First-principles data

1. SnSSe (space group I2₁2₁2₁, No. 24): PBE+D3(BJ) calculated band gap 1.29 eV [experiment: SnSSe (alloy, P-3m1): band gap 1.59 eV (nanostructure, diffuse reflectance)]
2. YAgO₂ (space group P6₃/mmc, No. 194), biaxially strained by +1.2% in the (0001) plane: PBE calculated band gap 2.54 eV
3. Mo2SeTe3 (space group P3m1), +2% uniaxial strain along [0001]: HSE06@PBE calculated band gap 1.10 eV
4. Mg₂CdPAs (space group P3m1, No. 156), biaxially strained by +2.4% in the (0001) plane: PBEsol calculated band gap 0.28 eV
5. wurtzite GaN (space group P63mc), at 2.5 GPa: GLLB-SC calculated band gap 3.04 eV [experiment: GaN (wurtzite, P63mc) at ambient pressure: band gap 3.4 eV (at Γ)]
6. La₄PdNiO₈ (space group C2/m, No. 12): PBEsol (remark: not the ground state) calculated band gap 0.00 eV
7. Ca₂ZnO₃ (space group Immm, No. 71), biaxially strained by +2.4% in the (001) plane: HSE06@PBE calculated band gap 3.94 eV
8. AlInGa₂As₄ (space group P4̄m2, No. 115): optB86b-vdW calculated band gap 0.31 eV